{"formula": "Cu2ZnSiS4", "sg": "Pmn21", "case": "on the r2SCAN structure", "xc": "G₀W₀@HSE06", "calculated least direct gap [eV]": 3.12, "observed": "smallest direct gap = 3.32 eV (wurtz-stannite, 300 K)"}
{"formula": "orthorhombic holmium cobaltite", "case": "on the r2SCAN+U structure", "xc": "G₀W₀@PBE", "remark": "4f levels left out", "calculated least direct gap [eV]": 0.87}
{"formula": "GaV3O8", "sg": "Cm", "xc": "GW (G₀W₀@r2SCAN)", "calculated least direct gap [eV]": 0.81, "calculated band gap with spin-orbit coupling [eV]": 0.73}
{"formula": "BaPbZn2F8", "sg": "I-4", "xc": "HSE06", "calculated least direct gap [eV]": 6.55}
{"formula": "Cd3ZnO4", "sg": "Pmn21", "xc": "GW (G₀W₀@HSE06)", "calculated least direct gap [eV]": 2.08, "calculated band gap with spin-orbit coupling [eV]": 2.06, "calculated least direct gap with spin-orbit coupling [eV]": 2.06, "observed": "Cd3ZnO4 (alloy, Fm-3m): optical gap = 2.8 eV"}
{"formula": "skutterudite iridium triantimonide", "case": "on the r2SCAN structure", "xc": "G₀W₀@r2SCAN", "calculated least direct gap [eV]": 0.51}
{"formula": "Zn2Ge3O8", "sg": "P4_332", "xc": "GW (G₀W₀@r2SCAN)", "calculated least direct gap [eV]": 5.41, "calculated band gap with spin-orbit coupling [eV]": 5.38, "calculated least direct gap with spin-orbit coupling [eV]": 5.41}
{"formula": "AgAlTe2 (silver aluminum telluride)", "sg": "Pmn2_1", "xc": "GW (G₀W₀@r2SCAN)", "calculated least direct gap [eV]": 1.06, "calculated band gap with spin-orbit coupling [eV]": 0.97, "calculated least direct gap with spin-orbit coupling [eV]": 1.02, "observed": "AgAlTe2 (chalcopyrite, I-42d): band gap = 2.35 eV; AgAlTe2 (I-42d): band gap = 2.27 eV (300 K, room-temperature measurement quoted from Tell et al.)"}
{"formula": "Cu2ZnSnSeS3", "sg": "P1", "xc": "GW (G₀W₀@r2SCAN)", "calculated least direct gap [eV]": 1.02, "calculated band gap with spin-orbit coupling [eV]": 1.02, "calculated least direct gap with spin-orbit coupling [eV]": 1.02}
{"formula": "BaPtIO6", "sg": "P312", "xc": "HSE06", "calculated least direct gap [eV]": 1.36}
{"formula": "Li3Co2Fe2O8", "sg": "P-1", "xc": "HSE06", "calculated least direct gap [eV]": 2.60}
{"formula": "kesterite-type CZTSe", "xc": "GW (G₀W₀@HSE06)", "calculated least direct gap [eV]": 1.05, "observed": "band gap = 0.93 eV (tetragonal (kesterite or stannite), 300 K, spectroscopic ellipsometry)"}
{"formula": "Na3VB6O13", "sg": "P212121", "case": "on the r2SCAN structure", "xc": "G₀W₀@PBE", "calculated least direct gap [eV]": 6.43}
{"formula": "delafossite copper gallium oxide", "xc": "GW (G₀W₀@r2SCAN)", "calculated least direct gap [eV]": 3.67, "calculated band gap with spin-orbit coupling [eV]": 2.44, "calculated least direct gap with spin-orbit coupling [eV]": 3.62, "observed": "band gap = 2.55 eV (powder, optical absorption); CuGaO2 (Pna21): optical gap = 1.47 eV (at an unstated temperature, by diffuse reflectance, on a powder)"}
{"formula": "YCuW2O8", "sg": "P-1", "xc": "GW (G₀W₀@r2SCAN)", "calculated least direct gap [eV]": 2.65, "calculated band gap with spin-orbit coupling [eV]": 2.49, "calculated least direct gap with spin-orbit coupling [eV]": 2.62}
{"formula": "DyVO3", "sg": "P21/c", "xc": "HSE06", "remark": "4f levels left out", "calculated least direct gap [eV]": 2.79}
{"formula": "Ba2LaAg5S6", "sg": "C2/m", "xc": "GW (G₀W₀@r2SCAN)", "calculated least direct gap [eV]": 2.71, "calculated band gap with spin-orbit coupling [eV]": 2.66, "calculated least direct gap with spin-orbit coupling [eV]": 2.70}
{"formula": "Ba3AlO4", "sg": "Pnma", "xc": "HSE06", "calculated least direct gap [eV]": 1.37}
{"formula": "Fr2LiYbBr6", "sg": "Fm-3m", "xc": "HSE06", "calculated least direct gap [eV]": 2.44}
{"formula": "Tl3CuNb2Se12", "sg": "P2_1/c", "case": "on the r2SCAN+rVV10 structure", "xc": "G₀W₀@r2SCAN, plus r2SCAN's shift by spin-orbit coupling", "calculated least direct gap [eV]": 1.70}
{"formula": "CoFeCr4S8", "sg": "F-43m", "xc": "r2SCAN", "calculated least direct gap [eV]": 0.39}
{"formula": "rutile titanium dioxide", "case": "on the r2SCAN structure", "xc": "G₀W₀@r2SCAN", "calculated least direct gap [eV]": 3.20, "observed": "smallest direct gap = 3.2 eV (rutile)"}
{"formula": "Cu2AlBSe4", "sg": "I-4", "xc": "GW (G₀W₀@r2SCAN)", "calculated least direct gap [eV]": 2.71, "calculated band gap with spin-orbit coupling [eV]": 2.69, "calculated least direct gap with spin-orbit coupling [eV]": 2.69}
{"formula": "LaOBr", "sg": "P4/nmm", "case": "on the r2SCAN structure", "xc": "HLE17", "calculated least direct gap [eV]": 3.35, "observed": "band gap = 5.35 eV (powder, diffuse reflectance)"}
{"formula": "Cu2CdGeSe4", "sg": "Pmn21", "xc": "GW (G₀W₀@HSE06)", "calculated least direct gap [eV]": 1.24, "calculated band gap with spin-orbit coupling [eV]": 1.21, "calculated least direct gap with spin-orbit coupling [eV]": 1.21, "observed": "band gap = 1.2 eV (orthorhombic)"}
{"formula": "SrZnPu2N4", "sg": "Cmcm", "xc": "r2SCAN", "calculated least direct gap [eV]": 0.34}
{"formula": "Ag2In2TeSe3", "sg": "C2", "xc": "GW (G₀W₀@r2SCAN)", "calculated least direct gap [eV]": 1.07, "calculated band gap with spin-orbit coupling [eV]": 1.00, "calculated least direct gap with spin-orbit coupling [eV]": 1.00}
{"formula": "CuInSeS", "sg": "Cc", "xc": "GW (G₀W₀@HSE06)", "calculated least direct gap [eV]": 1.26, "calculated band gap with spin-orbit coupling [eV]": 1.26, "calculated least direct gap with spin-orbit coupling [eV]": 1.26, "observed": "CuInSeS (I-42d): band gap = 1.25 eV (powder, diffuse reflectance)"}
{"formula": "Cu2HgSiTe2Se2", "sg": "C2", "xc": "GW (G₀W₀@HSE06)", "calculated least direct gap [eV]": 1.04, "calculated band gap with spin-orbit coupling [eV]": 0.98, "calculated least direct gap with spin-orbit coupling [eV]": 0.98}
{"formula": "CeYCu2O2S2", "sg": "P4mm", "xc": "HSE06", "calculated least direct gap [eV]": 2.52}
{"formula": "chalcopyrite AGSe", "case": "on the r2SCAN structure", "xc": "evGW0", "calculated least direct gap [eV]": 1.81, "observed": "band gap = 1.8 eV"}
{"formula": "spinel silver(I) tungstate", "case": "on the r2SCAN structure", "xc": "G₀W₀@PBE", "calculated least direct gap [eV]": 3.56, "observed": "band gap = 3.21 eV (powder, diffuse reflectance)"}